First-principles data

compound & space group & system & method & remark & electron affinity [eV] & expt. \\
\hline
ordered Hf$_{0.5}$Ti$_{0.5}$O$_{2}$(001) slab & P2/c & film 7.6 angstroms in thickness & r2SCAN+D3(BJ)-ATM & - & 3.97 & - \\
ordered InSe$_{0.5}$S$_{0.5}$ & R3m & freestanding sheet, 3 ML & r2SCAN+D3(BJ) & doubtful & 4.65 & - \\
alpha-quartz GeO$_{2}$(0001) slab & P3$_{2}$21 & film 7.6 angstroms in thickness & PBE & - & 5.75 & - \\
GaPO$_{4}$(100) slab & I$\bar{4}$ & film 7.4 angstroms in thickness & r²SCAN & - & 5.19 & - \\
CdBiS$_{2}$Br(100) slab & C2/m & film 13.2 angstroms in thickness & revPBE & - & 4.06 & - \\
Ga$_{2}$SiTe(11$\bar{2}$0) slab & P3m1 & film 8.3 angstroms in thickness & PBE & - & 3.98 & - \\
ordered CdS$_{0.5}$Se$_{0.5}$(110) slab & P4/mmm & film 5.5 angstroms in thickness & RPBE & - & 4.22 & - \\
MgZnTe2 & P3m1 & (11-20) surface, 8.8 Å film & LDA & - & 3.69 & - \\
CaF$_{2}$(010) slab & Pnma & film 5.5 angstroms in thickness & PBEsol & - & 1.31 & - \\
stishovite (SiO$_{2}$) & - & (100) facet, film 6.3 angstroms in thickness & HSE06@PBE & - & 3.48 & SiO2 (amorphous): electron affinity = 0.9 eV (298 K) \\
MgHg$_{2}$Te$_{3}$(100) slab & I$\bar{4}$m2 & film 9.2 angstroms in thickness & PBEsol & - & 4.14 & - \\
WS$_{2}$ & P6$_{3}$/mmc & freestanding sheet, 4 ML & PBE0@PBE & - & 3.46 & WS2 (R3m): electron affinity = 3.62 eV (film, 1 layer, inverse photoemission with UPS) \\